DFT results

DFT-LDA gives a (100) slab of tetragonal NpRh2Ge2 (I4/mmm, tetragonal) (4.0 Å thick film) a magnetic moment of 0.73 μB per atom.
DFT-LDA gives a sheet of monoclinic TlCdFBr2 (P2_1/m, monoclinic) (N = 2 layers) an electron affinity of 3.29 eV.
DFT-LDA predicts that an Ag-on-Sr substitution (AgSr) in scheelite-type SrMoO4 (site fraction 1/4) (remark: doubtful: it includes the strain energy of another functional's geometry) has a substitution energy of 8.82 eV.
optB86b-vdW gives an In-on-Bi substitution (InBi) (6-fold site) in laitakarite (Bi4Se3) (R-3m, rhombohedral) (site fraction 1/16) (remark: doubtful: it includes the strain energy of another functional's geometry) a substitution energy of -0.03 eV.
SevenNet-0+D3(BJ) (machine-learned potential) gives ZrSnSSe3 (Pm) a formation energy of -0.92 eV per atom.
HSE06+D3(BJ) gives a Ta-on-Ga substitution (TaGa) in rhombohedral GaS (R-3m, rhombohedral) (site fraction 1/14) a calculated widest gap near the Fermi level of 1.320 eV, a calculated gap between filled and empty levels of 1.320 eV, a net spin moment of the cell of 2 μB and a largest spin moment on one atom of 1.005 μB. As measured, GaS (3-layer polytype, R-3m) has a band gap of 2.55 eV (film, room-temperature photoluminescence).
HSE06 hybrid DFT gives a Zr-on-Ti substitution (ZrTi) in cubic TiTaCr4 (F-43m, cubic) (site fraction 1/4) a substitution energy of 0.60 eV.
r2SCAN+D3(BJ)-ATM predicts that the (100) surface of SrLaGaO4 (I4mm) (7.7 Å film) has a calculated band gap of 3.21 eV.
HSE06 hybrid DFT predicts that the (100) surface of Pt4Ni3Ga (I4/mmm) (5.8 Å film) (remark: doubtful: the cells may be in different spin or electronic states, so their differences needn't come from the stated change) has a work function of 4.77 eV.
r2SCAN+D3(BJ) gives monoclinic HfZr2TaSe8 (C2/m, monoclinic) a density of states within about 0.4 eV of the Fermi level of 0.290 states/eV per atom.
DFT (PBEsol) gives tetragonal La2Cu2Ga (P4/mbm, tetragonal) a formation energy of -0.28 eV per atom.
r2SCAN meta-GGA gives a (110) slab of cubic NaCdAs (F-43m, cubic) (18.4 Å thick film) an electron affinity of 3.40 eV.
PBE0 predicts that rhombohedral SrPdF6 (R-3, rhombohedral) has a calculated widest gap near the Fermi level of 5.321 eV and a calculated gap between filled and empty levels of 5.321 eV.
PBEsol+SOC gives a (0001) film of TiCo3 (thickness ≈ 8 Å) a density of states within about 0.2 eV of the Fermi level of 1.124 states/eV per atom, a largest spin moment on one atom of 1.327 μB and a largest orbital moment on one atom, in size of 0.071 μB.
DFT (PBEsol) predicts that orthorhombic Ca2PdZn7 (C222, orthorhombic) (remark: doubtful) has a density of states within about 0.4 eV of the Fermi level of 0.397 states/eV per atom.
r2SCAN meta-GGA predicts that the (11-20) surface of SrMgPdAg (R3m) (4.6 Å film) (remark: doubtful) has a work function of 3.48 eV.
vdW-DF2 predicts that a Rb-on-Cs substitution (RbCs) in tetragonal CsAgCl3 (I4/mmm, tetragonal) (site fraction 1/6) has a substitution energy of 0.24 eV.
HSE06 hybrid DFT gives the (100) surface of Pb4CdS3Se2 (I4mm) (8.4 Å film) an electron affinity of 3.22 eV.
r2SCAN meta-GGA predicts that a neutral Zn-on-Ga antisite in BaZnGa (P63/mmc) (24-atom cell) has a density of states within about 0.4 eV of the Fermi level of 0.770 states/eV per atom.
r2SCAN50 gives a N-on-O substitution (NO) (next to 2 Ge and 1 Ti) in orthorhombic TiGeO4 (Pmc2_1, orthorhombic) (site fraction 1/16) a calculated gap between filled and empty levels of 6.585 eV, a net spin moment of the cell of 1 μB and a largest spin moment on one atom of 0.637 μB.
MACE-MPA-0+D3(BJ) (machine-learned potential) gives monoclinic Hf3Zr2Se10 (C2/m, monoclinic) (remark: without LO-TO splitting) a highest zone-center phonon of 230 cm⁻¹.
DFT (PBEsol) predicts that P substituting for Te (2-fold site) in Ga2Te3 (I41md) (1 in 18) (remark: doubtful: the moment doesn't fit the electron count, so bands are partly filled on this k-mesh) has a net spin moment of the cell of 0.663 μB and a largest spin moment on one atom of 0.254 μB.
r2SCAN meta-GGA gives a Rh-on-Co substitution (RhCo) in cubic HfIrCoIn (F-43m, cubic) (site fraction 1/8) a density of states within about 0.4 eV of the Fermi level of 0.295 states/eV per atom, a spin polarisation near the Fermi level of 62.36 %, a net spin moment of the cell of 8.325 μB and a largest spin moment on one atom of 1.556 μB.
DFT-LDA predicts that a Na-on-Mo substitution (NaMo) in trigonal MoP (P3m1, trigonal) (site fraction 1/18) has a density of states within about 0.4 eV of the Fermi level of 0.399 states/eV per atom.
DFT (PBEsol) gives monoclinic Co2Cu2In2BiSb (Pm, monoclinic) a bulk modulus of 111 GPa.
r2SCAN meta-GGA predicts that a neutral Ag vacancy (5-fold site) in Ba2AuAg3Sn4 (P-4m2) (30-atom cell) has a mean outward shift of the defect site's first shell of neighbours of -0.115 Å and a largest shift of a host atom of 0.194 Å.
HSE06+D3(BJ) gives a sheet of rhombohedral AgSb2Te4 (R-3m, rhombohedral) (1 monolayer) (remark: doubtful: it includes the strain energy of another functional's geometry) a formation energy of 0.00 eV per atom.
DFT (PBEsol) predicts that orthorhombic Re6Fe6Al3Ga (Fmm2, orthorhombic) has a formation energy of 0.03 eV per atom.
rVV10 predicts that Ga substituting for Al (next to 3 Al, 3 Co, 3 Cu and 2 Ir) in IrCo2Cu2Al5 (C2/m) (1 in 15) has a density of states within about 0.4 eV of the Fermi level of 0.473 states/eV per atom.
r2SCAN meta-GGA gives a neutral Zn-on-Ni antisite (ZnNi) in monoclinic YNi4Zn8 (C2/m, monoclinic) (supercell size: 26 atoms, reference: pure elements) a formation energy of 0.24 eV.
PET-OMat-S (machine-learned potential) predicts that monoclinic InGaSe3 (Cc, monoclinic) has a bulk modulus of 22 GPa.
r2SCAN meta-GGA predicts that half-Heusler HfRhAs has a lattice constant a of 6.045 Å, a density of 10.72 g/cm³, a mean distance to the nearest neighbour of 2.617 Å and a shortest distance between two atoms of 2.617 Å.